Simulation summary

Within B3LYP, cubic perovskite cesium tin chloride is found to have a lattice constant a of 5.696 Å. In experiments on it, a = 5.504 Å (diffraction).
Within r2SCAN+D3, CoCO3 (R-3c) (remark: D3 may have made this false) is found to have a volume of 9.2 Å³/atom. As measured, CoCO3 (R-3c) has a volume of 9.37 Å³/atom (diffraction).